{"compound": "orthorhombic TaRbTeO6", "space_group": "No. 74", "method": "an optimally tuned hybrid (PBE-based)", "tuned short-range exact-exchange admixture [%]": 24.4, "Wannier function spread (tuning orbital) [Å²]": 1.24}
{"compound": "Ge39TcTe8Se32", "space_group": "P1", "method": "r2SCAN", "ρ [g/cc]": 5.35, "energy above the convex hull of competing phases [meV per atom]": 97, "cohesion energy [eV atom⁻¹]": 3.32, "electronic density of states at the Fermi level N(E_F) [per eV per atom]": 0.00}
{"compound": "monoclinic SnTi5Ag12S18", "space_group": "No. 4", "method": "HSE06", "calculated energy gap [eV]": 1.24}
{"compound": "hexagonal InHf2", "space_group": "No. 194", "method": "r2SCAN", "incompressibility [GPa]": 114}
{"compound": "rhombohedral Zr2PdAsTe2", "space_group": "No. 166", "method": "r2SCAN", "V/N [A^3/atom]": 22.5}
{"compound": "SiC2H3F3", "space_group": "Pma2", "system": "(012) surface", "method": "r2SCAN+rVV10", "E_surf [J m⁻²]": 0.10}
{"compound": "monoclinic BeNiCoSi", "space_group": "No. 4", "system": "H interstitial defect (H(i))", "method": "r2SCAN", "binding energy of a single interstitial H atom [eV]": -0.34, "V(host + one H atom) − V(host) [Å^3]": 2.6, "Δμ_tot of the cell upon incorporation of a single H atom [μ_B]": -0.34}
{"compound": "orthorhombic PdRb2S", "space_group": "No. 63", "method": "r2SCAN", "ρ [g/cc]": 4.66, "energy above the convex hull of competing phases [meV per atom]": 67, "cohesion energy [eV atom⁻¹]": 2.97}
{"compound": "ZrGa2Ge", "space_group": "Cmcm", "system": "(171) surface", "method": "r2SCAN", "E_surf [J m⁻²]": 1.26}
{"compound": "Zn15Sn(CN2)16", "space_group": "C2", "system": "(001) surface", "method": "r2SCAN", "E_surf [J m⁻²]": 0.64}
{"compound": "cubic Ti4Cu3LiO12", "space_group": "No. 204", "method": "r2SCAN", "E_f [eV atom⁻¹]": -2.36}
{"compound": "LiAlSi2C3", "space_group": "P63/mmc", "method": "DD-r2SCANH", "offset of the lowest direct gap above the band gap computed with DD-r²SCANH [eV]": 0.67}
{"compound": "LaMo6Se8", "space_group": "R-3", "method": "r2SCAN", "shear modulus G [GPa]": 34, "elastic modulus [GPa]": 89}
{"compound": "hexagonal CuNaSe (11-20) surface", "space_group": "No. 194", "method": "the study of adsorption in HSE06 (starting from r2SCAN's structures)", "CO adsorption energy (HSE06) [eV]": -0.68}
{"compound": "La2O3", "space_group": "P63mc", "expt.": "La2O3 (P-3m1): density 6.51 g/cm³ (approximate), cohesive energy 7.03 eV per atom (with the zero-point motion left in, extrapolated to 0 K, from enthalpies of formation and atomisation)", "method": "r2SCAN", "ρ [g/cc]": 6.58, "energy above the convex hull of competing phases [meV per atom]": 35, "cohesion energy [eV atom⁻¹]": 6.92}
{"compound": "hexagonal BaO (baria)", "space_group": "No. 194", "method": "r2SCAN, averaged at 300 K, over all directions", "direction-averaged hole mass [m_e]": 1.45}
{"compound": "CsLa3Ni8Ge8", "space_group": "P2/c", "method": "r2SCAN", "incompressibility [GPa]": 68}
{"compound": "trigonal Al6Fe10B", "space_group": "No. 162", "method": "r2SCAN", "V/N [A^3/atom]": 12.2}
{"compound": "cubic Co2FeMn (110) surface", "space_group": "No. 225", "method": "r2SCAN", "work function [eV]": 4.71}
{"compound": "cubic V2Al3Sm3O12", "space_group": "No. 230", "system": "neutral vacant Al site (Va(Al)), μ_Al at the Al-rich limit", "method": "r2SCAN", "ΔE_f [eV]": 4.74}
{"compound": "orthorhombic AlSc3Ca3Si2", "space_group": "No. 69", "method": "r2SCAN", "magnetic moment per atom [μ_B/atom]": 0.00}
{"compound": "tetragonal ZnCoLa2NaB", "space_group": "No. 129", "method": "r2SCAN+rVV10", "site magnetic moment (max.) [μ_B]": 0.06, "J_s [T]": 0.01, "unsigned degree of spin polarisation at E_F [%]": 0.00}
{"compound": "monoclinic CuBaB2O5", "space_group": "No. 5", "method": "r2SCAN", "remark": "the magnetic order is undecided", "magnetic moment per atom [μ_B/atom]": 0.11}
{"compound": "monoclinic Zr6Bi2O15", "space_group": "No. 4", "method": "r2SCAN", "shear modulus G [GPa]": 61, "elastic modulus [GPa]": 156}